Simulation summary

formula, space group, system, functional, remark, result, experimental value
Al4CuPt(100), I422, film thickness 12.3 Å, DFT-PBE, -, electronic DOS in a window of about ±0.2 eV centered on the Fermi energy 0.427 states/eV per atom, -
MnP-type CrP, Pnma, -, DFT-PBE, -, electronic DOS in a window of about ±0.2 eV centered on the Fermi energy 0.873 states/eV per atom, -
tetrataenite (FeNi), -, -, DFT-PBE, -, electronic DOS in a window of about ±0.2 eV centered on the Fermi energy 0.612 states/eV per atom; Fermi-surface average of vF 4.598 10⁵ m/s; near-EF spin polarization -33.22 %; largest atomic spin magnetic moment 2.600 μ_B, "FeNi (alloy, Fm-3m): ordered moment 2.6 μB (for Fe, neutron diffuse scattering)"
Sn3Pt2, P63/mmc, -, DFT-PBEsol, -, electronic DOS in a window of about ±0.2 eV centered on the Fermi energy 0.334 states/eV per atom, -
PbCdMg10(10-10), P-62m, film thickness 9.5 Å, DFT-PBEsol, doubtful, electronic DOS in a window of about ±0.2 eV centered on the Fermi energy 0.345 states/eV per atom, -
MoZrTe8, P422, -, DFT-PBE, -, electronic DOS in a window of about ±0.2 eV centered on the Fermi energy 0.323 states/eV per atom; polycrystalline shear modulus in the Voigt-Reuss-Hill approximation 21.07 GPa; Hill-averaged Young's modulus 52.05 GPa; elastic stiffness coefficient c11 76.50 GPa; elastic stiffness coefficient c12 13.36 GPa; elastic stiffness coefficient c13 11.06 GPa, -
MoW2N3(10-10), P-62m, film thickness 8.6 Å, DFT-r2SCAN, doubtful, electronic DOS in a window of about ±0.2 eV centered on the Fermi energy 0.557 states/eV per atom, -
WNbS4, Cm, "2D slab, 1-layer-thick film", optB86b-vdW, -, electronic DOS in a window of about ±0.2 eV centered on the Fermi energy 0.494 states/eV per atom, -
Hf5Sc(10-10), P-62m, film thickness 14.3 Å, DFT-r2SCAN, -, electronic DOS in a window of about ±0.2 eV centered on the Fermi energy 0.675 states/eV per atom, -
Al2NiPt(110), P4/mmm, film thickness 10.5 Å, revPBE, -, electronic DOS in a window of about ±0.2 eV centered on the Fermi energy 0.407 states/eV per atom, -
IrLaSi3, I4mm, -, r²SCAN+rVV10, -, electronic DOS in a window of about ±0.2 eV centered on the Fermi energy 0.300 states/eV per atom, -
Hf2SSeTe2, Cm, "2D slab, 1-layer-thick film", PBE+D3(BJ), doubtful, electronic DOS in a window of about ±0.2 eV centered on the Fermi energy 0.162 states/eV per atom, -